crystal	symmetry	case	theory	remark	result	lab value
InSi<sub>2</sub>Zr	P4/mmm	on the lattice of ZrInAl2	DFT (PBEsol)	-	density of states within about 0.2 eV of the Fermi energy 0.528 states/eV per atom; directionally averaged bare plasma frequency 7.187 eV; Drude ħω_p (ab-plane component) 7.299 eV; free-carrier plasma energy in the c direction 6.957 eV; ρ<sub>0λ</sub> averaged over transport directions 8.361 10⁻¹⁶ Ω m²; basal-plane ρλ 8.110 10⁻¹⁶ Ω m²	-
AuNd₂Si₂Zn	P-6m2	external pressure of 6 GPa	DFT (PBEsol)	doubtful: the average over energy may be far from the value at the Fermi level itself, and can even change the other way	density of states within about 0.2 eV of the Fermi energy 2.741 states/eV per atom	-
Au<sub>5</sub>In	P-6m2	-	PET-MAD-S 1.6 (machine-learned potential)	without LO-TO splitting	highest Γ-point phonon frequency 153 cm-1	-
AgC<sub>2</sub>K	P4/mmm	-0.75% biaxial strain in the (110) plane	PET-OMat-S (machine-learned potential)	-	lowest optical phonon frequency at Γ (imaginary shown as negative) 68.30 cm-1	-
MoReS<sub>3</sub>Te	P3m1	-	optB88-vdW	without LO-TO splitting	highest Γ-point phonon frequency 435 cm-1	-
HfO<sub>3</sub>Zr<sub>2</sub>	P-62c	-	HSE06 hybrid DFT	-	formation energy -2.74 eV atom⁻¹	-
MgSTe<sub>3</sub>Zn<sub>3</sub>	Pm	-	DFT (PBEsol)	-	formation energy -0.56 eV atom⁻¹	-
BaNRu	P4<sub>2</sub>/mmc	-	DFT (PBEsol)	-	lowest optical phonon frequency at Γ (imaginary shown as negative) 70.45 cm-1	-
Mo<sub>3</sub>Nb<sub>5</sub>	P4/mmm	-	OFR2	-	density of states within about 0.2 eV of the Fermi energy 0.799 states/eV per atom	-
K2PbGeBr6	R3	at 3 GPa	DFT (PBEsol)	-	theoretical E<sub>gap</sub> 1.79 eV	-
CdSe<sub>2</sub>Te<sub>6</sub>Zn<sub>7</sub>	Pmm2	+0.8% biaxial strain in the (010) plane	HSEsol	-	theoretical E<sub>gap</sub> 1.71 eV	-
Rb4TlBr5	I4	-	r2SCAN meta-GGA	-	electron effective mass 0.63 m0	-
AlB2-type B<sub>2</sub>Y	P6/mmm	-	DFT (PBEsol)	-	lattice parameter a 3.271 angstrom; lattice parameter c 3.818 angstrom; volumetric mass density 5.187 g/cm3; avg. NN distance r<sub>NN</sub> 2.154 angstrom	a = 3.304, c = 3.846 Å (diffraction), density 5.05 g/cm³ (AlB2 type, calculated from lattice parameters)
GeTa<sub>3</sub>C<sub>3</sub>Sn	Amm2, #38	-	PET-MAD-S 1.6 (machine-learned potential)	-	lowest optical phonon frequency at Γ (imaginary shown as negative) 73.98 cm-1	-
AlCsH<sub>6</sub>NaRb	F-43m	-	LAK	-	formation energy -0.35 eV atom⁻¹	-
TaPt3	Pm-3m	-	HSE06 hybrid DFT	-	lowest optical phonon frequency at Γ (imaginary shown as negative) 102.3 cm-1	-